Calculated properties

formula, space group, system, functional, calculated band gap [eV], observed
intermetallic AgSn₂(110), I4/mmm, 11.4-Å-thick slab, DFT (PBE), 0.00, -
CaAl2Si2, P-3m1, "(11-20) surface, 8.3 Å film", PBEsol+D3, 0.33, "bulk CaAl2Si2 (CaAl2Si2 type, P-3m1): band gap 0 eV (a metal, no gap)"
boron nitride, P-6m2, "ultrathin sheet, 5 layers thick", hybrid DFT (HSE06), 5.68, "BN (P-6m2): optical gap 6.15 eV (nanostructure, 1 layer, 4 K, deep-UV reflectance contrast)"
M-yttrium tantalate, -, -, HSE06@PBE, 5.92, "optical gap 5.0 eV (single crystal, absorption edge from Tauc plots of polarized transmittance)"
intermetallic ScHf₃(10-10), P6₃/mmc, 11.1-Å-thick slab, DFT (PBE), 0.00, -
Hf2N2O, C2/m, -, DFT (r2SCAN), 2.39, -
Bi₂Sb₄Te₆Se₃, -, ultrathin sheet, hybrid DFT (HSE06), 1.01, -
arsenic selenide, P2₁/c, "ultrathin sheet, 1L nanosheet", HSE06@PBE, 2.19, bulk As2Se3 (P21/c): band gap 1.85 eV
S phase (Al₂CuMg), -, "(001) surface, 3.6-Å-thick slab", DFT (r2SCAN), 0.00, -
GaAl₂NP₂(11-20), P3m1, 7.3-Å-thick slab, HSE03, 2.09, -
aluminum gallium antimonide (Al₂GaSb₃), Cc, -, DFT (r2SCAN), 1.00, -
GaAlAsSb, P3m1, "(11-20) surface, 4.2 Å film", DFT (PBE), 1.61, -